compound	symmetry	system	functional	remark	top zone-centre optical mode [cm^-1]	lab value
hexagonal LaY	P-6m2	-	LDA	without LO-TO splitting	103	-
cubic SrF2	-	at 6 GPa	PBE	without LO-TO splitting	306	SrF2 (fluorite, Fm-3m) at ambient pressure: highest zone-centre phonon = 383 cm⁻¹ (300 K)
PbZnSeTe	P3m1	-	PBEsol	without LO-TO splitting	194	-
tetragonal ThCu2Ge2	P4/nmm	-	PBEsol	without LO-TO splitting	252	-
orthorhombic Nb2O5	Pmmn	-2% [001] uniaxial strain	PBEsol	without LO-TO splitting	967	unstrained Nb2O5 (H, P2/m): highest zone-centre phonon = 995 cm⁻¹ (298 K)
fluorite-type TiH2	-	(110)-plane biaxial strain: -2.25%, cell clamped out of plane	PBE	without LO-TO splitting	1367	-
trigonal InGaN2	P3m1	-	MACE-MPA-0+D3(BJ) (machine-learned potential)	without LO-TO splitting	656	-
CsCl-type CsBr	-	(110)-plane biaxial strain: +2.4%, cell clamped out of plane	PET-OMAD-S (machine-learned potential)	without LO-TO splitting	62	unstrained CsBr (Pm-3m): highest zone-centre phonon = 76.39 cm⁻¹ (measured phonon dispersion)
tetragonal CaPbS2	P4/mmm	-	PBE	without LO-TO splitting	176	-
xenotime YPO4	I41/amd	+4.5% shear strain between [100] and [001]	r²SCAN	without LO-TO splitting	1060	unstrained YPO4 (I41/amd): highest zone-centre phonon = 1058 cm⁻¹ (Raman)
monoclinic Ga3AlP2As2	Cm	-0.75% [001] uniaxial strain	PBE	without LO-TO splitting	415	-
orthorhombic Ba2SrTi2SnO9	Cmmm	-	MACE-MPA-0 (machine-learned potential)	without LO-TO splitting	738	-
orthorhombic Pb2ZrNbO6	Pmm2	-	SevenNet-l3i5 (machine-learned potential)	without LO-TO splitting	600	-
KMnH3	Pm-3m	-	LDA	without LO-TO splitting	1184	-
monoclinic NiPS3	C2/m	(001)-plane biaxial strain: +1.5%, cell clamped out of plane	rVV10	without LO-TO splitting	521	unstrained NiPS3 (monoclinic layered, C2/m): highest zone-centre phonon = 588.4 cm⁻¹ (single crystal, 300 K, Raman)
tetragonal NbAl2	I4/mmm	-	PBE	without LO-TO splitting	320	-